Computed values

We ran DFT (r2SCAN) on triclinic silver dimolybdate and found that its r²SCAN energy gap without spin-orbit interaction is 1.74 eV. As measured, Ag2Mo2O7 (P-1) has a band gap of 2.63 eV (diffuse reflectance).

When AgPbBiF6 (space group P-31c) is calculated with DFT (r2SCAN), the volume per atom is 18.5 Å³/atom.

When KAg2YBr6 (space group R3) is calculated with r²SCAN+rVV10, the average Bader charge of K is 0.85 e, the average Bader charge of Ag is 0.53 e, the average Bader charge of Y is 2.10 e and the average Bader charge of Br is -0.67 e.

We ran DFT (r2SCAN) on CaAg5In2 (space group Immm) and found that its n(Ag 4d) per atom summed over filled states is 9.8, its normalized first moment of the occupied Ag 4d projected density of states about EF is -4.94 eV, its n(In 5s) per atom summed over filled states is 1.5, its normalized first moment of the occupied In 5s projected density of states about EF is -5.52 eV, its n(In 5p) per atom summed over filled states is 2.6 and its normalized first moment of the occupied In 5p projected density of states about EF is -2.49 eV.

When BaMg5Zn2 (space group Immm) is calculated with DFT (r2SCAN), the Ba 5d partial density of states at the Fermi level per eV per Ba atom is 1.07 and the Zn 3d partial density of states at the Fermi level per eV per Zn atom is 0.005.

When ScTaCoRu (space group P4mm) is calculated with DFT (r2SCAN), the magnitude of the spin contribution to the cobalt magnetic moment in the presence of SOC is 1.45 μ_B and the spin contribution to the total magnetic moment with SOC is 1.10 μB per formula unit.

We ran r²SCAN+rVV10 shifted to the HSE06 gap on Sc2Te3 (space group P-1) and found that its refractive index (589 nm, nearly ⊥ ab plane) is 3.83, its index of refraction at 49° to the a-axis for a wavelength of 589 nm is 4.37 and its refractive index at 589 nm for light polarized at 21° to b is 4.42.

When Sc3AuC (space group Pm-3m) is calculated with DFT (r2SCAN), the CIE L* is 72, the a* is -4, the b* (CIELAB color) is -3 and the CIE 1976 a,b chroma is 4.

When Sr4Ag3Au5 (space group Pm) is calculated with DFT (r2SCAN), the volume per atom is 24.9 Å³/atom.

We ran DFT (r2SCAN) on Mg5Zn3 (space group C2/m) and found that its resistivity × MFP, worst axis is 13.0 ×10⁻¹⁶ Ω m².

When Ti3Mn2Ga3 (space group P-62m) is calculated with DFT (r2SCAN), the n(Ti 3d) per atom summed over filled states is 3.0, the normalized first moment of the occupied Ti 3d projected density of states about EF is -1.72 eV, the n(Mn 3d) per atom summed over filled states is 5.7, the normalized first moment of the occupied Mn 3d projected density of states about EF is -2.56 eV, the n(Ga 4s) per atom summed over filled states is 1.2 and the normalized first moment of the occupied Ga 4s projected density of states about EF is -6.84 eV.

When La10Ga5Cl4 (space group I4/mcm) is calculated with r²SCAN+rVV10, the volume per atom is 27.1 Å³/atom. Experimentally, it has a volume of 27.30 Å³/atom (diffraction).

We ran hybrid DFT (HSE06) on PdGe2Te4 (space group R-3m) and found that its computed band gap is 0.00 eV.

When ScBi2 (space group I4/mmm) is calculated with r²SCAN+rVV10, the reflectivity at 450 nm is 56 %, the reflectivity at 550 nm is 56 %, the reflectivity at 633 nm is 59 % and the reflectivity at 650 nm is 60 %.

We ran DFT (r2SCAN) on rock-salt HoSe (space group Fm-3m) and found that its σ_abs/V for a small spherical nanoparticle in water at λ = 400–700 nm is 58 μm²/μm³ and its σ_abs/V for a small spherical nanoparticle in water at λ = 700–1350 nm is 3.3 μm²/μm³.

When K2CeScS4 (space group P2/m) is calculated with r²SCAN+rVV10, the electron DOS effective mass is 0.74 m_e, the effective density of states at the conduction band edge at 300 K is 1.6e+19 cm⁻³, the ΔE to next CB (same spin) is 0.11 eV, the separation between the spin-up and spin-down conduction band minima is 0.06 eV, the mh* is 32 m_e and the density of states effective mass of holes is 13 m_e.